We ran DFT-LDA on VMoP2 (P63/mmc) and found that its DOS within ~0.4 eV of E_F is 0.525 states/eV per atom.
When CrAl4 (I4/m) (spins alternating (110) planes) is calculated with HSE06 hybrid DFT, the DOS within ~0.4 eV of E_F is 0.364 states/eV per atom and the maximum local spin moment is 3.006 Bohr magnetons.
When La4Cu4As3P (Imm2) (at 3 GPa) is calculated with r2SCAN meta-GGA, the DOS within ~0.4 eV of E_F is 0.583 states/eV per atom.
When Ba4Sn2Sb5 (P2/m, No. 10) is calculated with HSE06 hybrid DFT, the DOS within ~0.4 eV of E_F is 0.335 states/eV per atom.
We ran DFT (PBEsol) on Mn3Fe3Pt2Ni4 (P2/m, No. 10) and found that its DOS within ~0.4 eV of E_F is 0.911 states/eV per atom, its spin polarization around the Fermi energy is -20.98 % and its maximum local spin moment is 3.285 Bohr magnetons.
We ran WC on NbAu6Ni (P4/mmm, No. 123) and found that its DOS within ~0.4 eV of E_F is 1.274 states/eV per atom.
When Zr3Hf5Si8 (Pm) (on the lattice of Zr3Ti5Si8) is calculated with r2SCAN meta-GGA, the DOS within ~0.4 eV of E_F is 0.238 states/eV per atom.
When Al3B4N6As (R3m, No. 160) is calculated with DFT (PBEsol), the DOS within ~0.4 eV of E_F is 0.062 states/eV per atom.
When BaNbSb2O8 (P-3m1, No. 164) is calculated with MS-B86bl, the DOS within ~0.4 eV of E_F is 0.192 states/eV per atom.
When FeCr2S4 (Fd-3m, No. 227) (-0.5% uniaxial strain along [001]) is calculated with r2SCAN meta-GGA, the DOS within ~0.4 eV of E_F is 0.360 states/eV per atom, the spin polarization around the Fermi energy is 95.89 % and the maximum local spin moment is 3.195 Bohr magnetons. Experimentally, FeCr2S4 (Fd-3m) has an ordered moment of 3.69 μB (for Fe, at 4 K, by neutron diffraction, on a powder).
When IrNi11 (P-62m) is calculated with BEEF-vdW, the DOS within ~0.4 eV of E_F is 1.608 states/eV per atom, the spin polarization around the Fermi energy is -63.74 % and the maximum local spin moment is 0.803 Bohr magnetons.
We ran MS0 on V3AlN2 (P6_3/mmc, No. 194) and found that its DOS within ~0.4 eV of E_F is 0.809 states/eV per atom.
When V2CrRh5 (Amm2) (Amm2 order with 100% unlike pairs) is calculated with r2SCAN+rVV10 (remark: not the ground state), the DOS within ~0.4 eV of E_F is 0.754 states/eV per atom, the spin polarization around the Fermi energy is -5.72 % and the maximum local spin moment is 2.756 Bohr magnetons.
We ran r2SCAN+rVV10 on Nb3Co4Ge2Si2 (Immm, No. 71) and found that its DOS within ~0.4 eV of E_F is 0.553 states/eV per atom.
When C12H8N2Te4 (P-1) (at 0.5 GPa) is calculated with HSE06+D3(BJ) (remark: doubtful: the cell isn't fully relaxed), the DOS within ~0.4 eV of E_F is 0.071 states/eV per atom.
We ran optPBE-vdW on KBaMo6S6 (P-6) and found that its DOS within ~0.4 eV of E_F is 0.393 states/eV per atom.
When CrBi3Se6S2 (C2/m, No. 12) is calculated with rev-vdW-DF2 (remark: doubtful: it relaxed to a cell whose proportions differ from the given one's by over 8%), the DOS within ~0.4 eV of E_F is 0.595 states/eV per atom, the spin polarization around the Fermi energy is 12.96 % and the maximum local spin moment is 2.132 Bohr magnetons.
When simple cubic As is calculated with r2SCAN+D3(BJ), the DOS within ~0.4 eV of E_F is 0.260 states/eV per atom.
We ran r2SCAN+rVV10 on IrCo6Ti5 (Cmmm, No. 65) (on the lattice of IrCo6Ni5) and found that its DOS within ~0.4 eV of E_F is 1.031 states/eV per atom.
When Ti2PtAl3 (P6_3/mmc, No. 194) is calculated with r2SCAN meta-GGA, the DOS within ~0.4 eV of E_F is 0.486 states/eV per atom, the spin polarization around the Fermi energy is -16.37 % and the maximum local spin moment is 1.005 Bohr magnetons.
When FeCu2Al4 (R3m) (R3m order with 50% unlike pairs) is calculated with DFT (PBEsol) (remark: doubtful: the average over energy may be far from the value at the Fermi level itself, and can even change the other way), the DOS within ~0.4 eV of E_F is 0.407 states/eV per atom.
We ran r2SCAN-L on FeBiO4 (I4_1/a, No. 88) and found that its DOS within ~0.4 eV of E_F is 0.285 states/eV per atom, its spin polarization around the Fermi energy is 82.32 % and its maximum local spin moment is 2.515 Bohr magnetons.
When Ba3VN3 (Cmcm, No. 63) (on the lattice of Sr3VN3) is calculated with r2SCAN meta-GGA, the DOS within ~0.4 eV of E_F is 0.166 states/eV per atom.
We ran DFT (PBEsol) on NbSn4 (I-42m, No. 121) (on the lattice of VSn4) and found that its DOS within ~0.4 eV of E_F is 0.631 states/eV per atom.
We ran DFT (PBEsol) on La2FePdGe4 (Amm2, No. 38) (spins ferromagnetic) and found that its DOS within ~0.4 eV of E_F is 0.714 states/eV per atom, its spin polarization around the Fermi energy is -22.95 % and its maximum local spin moment is 0.846 Bohr magnetons.
When In5GaN5As (Cm) (-2% biaxial strain in the (001) plane) is calculated with DFT-LDA, the DOS within ~0.4 eV of E_F is 0.076 states/eV per atom.
We ran r2SCAN meta-GGA on Ca3Mn2CoRu3P6 (F222, No. 22) and found that its DOS within ~0.4 eV of E_F is 0.516 states/eV per atom.
We ran r2SCAN meta-GGA on Ti2SiMoC4 (P3m1, No. 156) (-2% biaxial strain in the (0001) plane) and found that its DOS within ~0.4 eV of E_F is 0.348 states/eV per atom, its energy relative to the unstrained structure is 10.69 meV/atom and its average in-plane stress (tensile positive) is -7.075 GPa.
When Cd2In3MnS8 (R-3m, No. 166) is calculated with DFT-LDA, the DOS within ~0.4 eV of E_F is 0.300 states/eV per atom, the spin polarization around the Fermi energy is -66.15 % and the maximum local spin moment is 2.107 Bohr magnetons.
We ran vdW-DF2 on Mo2Ta2S3Te5 (P3m1, No. 156) and found that its DOS within ~0.4 eV of E_F is 0.489 states/eV per atom, its spin polarization around the Fermi energy is -1.90 % and its maximum local spin moment is 0.289 Bohr magnetons.
We ran HSE06 hybrid DFT on Sc8AsP5S2 (Immm, No. 71) and found that its DOS within ~0.4 eV of E_F is 0.198 states/eV per atom.
We ran r2SCAN meta-GGA on Sr2AgBi (P4/mmm, No. 123) (P4/mmm order with 67% unlike pairs) and found that its DOS within ~0.4 eV of E_F is 0.295 states/eV per atom and its total energy with respect to the Fm-3m-ordered phase is 60.77 meV/atom.